Calculated properties

Formula & Symmetry & Case & expt. & Theory & Remark & Result \\
\hline
NiAl$_{7}$ & Fm$\bar{3}$m, No. 225 & lattice fixed to that of TiAl$_{7}$ & - & DFT-r2SCAN & doubtful: the k-mesh, or the interpolation on it, may be too coarse & density of states within about 0.2 eV of the Fermi level 0.471 states/eV per atom \\
Al4AsS3 & I4/mmm & +1.2% uniaxial strain along [001] & - & DFT-r2SCAN & - & density of states within about 0.2 eV of the Fermi level 0.318 states/eV per atom; energy relative to the unstrained cell 0.889 meV/atom; uniaxial stress, positive in tension 1.280 GPa \\
Y$_{3}$GaO & Pm$\bar{3}$m, No. 221 & - & - & DFT-r2SCAN & - & density of states within about 0.2 eV of the Fermi level 0.553 states/eV per atom; Drude plasma energy (mean over directions) 4.004 eV; resistivity times mean free path, ρλ (mean over directions) 15.26 10⁻¹⁶ Ω m² \\
WHfO$_{4}$ & Imm2, No. 44 & - & - & DFT-r2SCAN & - & density of states within about 0.2 eV of the Fermi level 0.444 states/eV per atom \\
ZnVN2 & R-3m & on the lattice of MgVN2 & - & TM & - & density of states within about 0.2 eV of the Fermi level 0.642 states/eV per atom; mean Fermi velocity 2.704 10⁵ m/s \\
Zr$_{4}$MgSn & I422, No. 97 & lattice fixed to that of Zr$_{4}$AlSn & - & SCAN & - & density of states within about 0.2 eV of the Fermi level 0.928 states/eV per atom \\
ZnTiTa & P4/nmm, No. 129 & - & - & SG4 & - & density of states within about 0.2 eV of the Fermi level 0.749 states/eV per atom \\
BaPtZn$_{2}$Sn & I4mm, No. 107 & - & - & DFT-HSE06 & - & density of states within about 0.2 eV of the Fermi level 0.384 states/eV per atom \\
CuHf$_{2}$As$_{3}$ & P$\bar{4}$m2, No. 115 & - & - & DFT-PBEsol & - & density of states within about 0.2 eV of the Fermi level 0.385 states/eV per atom \\
In$_{4}$PSb$_{3}$ & R3m, No. 160 & - & - & rSCAN & - & density of states within about 0.2 eV of the Fermi level 0.039 states/eV per atom \\
ZrPd$_{2}$In & Fm$\bar{3}$m, No. 225 & - & - & sX-LDA & - & density of states within about 0.2 eV of the Fermi level 0.617 states/eV per atom; mean Fermi velocity 4.735 10⁵ m/s \\
antiperovskite tetracobalt nitride & - & +1.5% (111) biaxial strain & Co4N (Pm-3m): ordered moment = 1.75 μB (film, for Co, 17 K, polarised neutron reflectivity at 0.5 T) & AM05 & - & density of states within about 0.2 eV of the Fermi level 1.364 states/eV per atom; spin polarisation near the Fermi level -78.67 %; largest spin moment on one atom 1.901 μB; energy relative to the unstrained cell 4.928 meV/atom; mean in-plane stress, positive in tension 5.324 GPa \\
Au$_{2}$B & P6$_{3}$/mmc, No. 194 & lattice fixed to that of Pt$_{2}$B & - & DFT-PBEsol & - & density of states within about 0.2 eV of the Fermi level 0.303 states/eV per atom; Drude plasma energy (mean over directions) 7.453 eV; Drude plasma energy (in the basal plane) 6.761 eV; Drude plasma energy (along c) 8.673 eV; resistivity times mean free path, ρλ (mean over directions) 8.854 10⁻¹⁶ Ω m²; resistivity times mean free path, ρλ (in the basal plane) 9.584 10⁻¹⁶ Ω m² \\
Ti$_{2}$Sn & Cmmm, No. 65 & - & - & r2SCAN+rVV10 & - & density of states within about 0.2 eV of the Fermi level 0.980 states/eV per atom \\
Ba$_{2}$Cd$_{6}$BiSb & Amm2, No. 38 & - & - & DFT-HSE06 & - & density of states within about 0.2 eV of the Fermi level 0.191 states/eV per atom \\
HfFeIrGa & F-43m & - & - & revTPSS & - & density of states within about 0.2 eV of the Fermi level 0.116 states/eV per atom \\